Simulation summary

SiO2 (space group Cmcm) was studied in PBEsol, where its calculated bandgap equals 5.49 eV. Measurements on SiO2 (phase not stated) find a band gap of 9.0 eV (300 K).
Within TPSS, bismuth monotelluride (space group Fm-3m) (+1.5% biaxial strain in (110), no Poisson relaxation) is found to have a calculated bandgap of 0.00 eV.
wurtzite indium phosphide (space group P63mc) was studied in HSE06, where its calculated bandgap equals 1.54 eV. In experiments on InP (P63mc), the band gap is 1.42 eV (nanostructure, 300 K, photoluminescence).
Within HSE06@PBE, ordered In0.75Ga0.25Se (space group P3m1) (biaxial ε_∥ = -2%, (0001) plane) is found to have a calculated bandgap of 1.35 eV.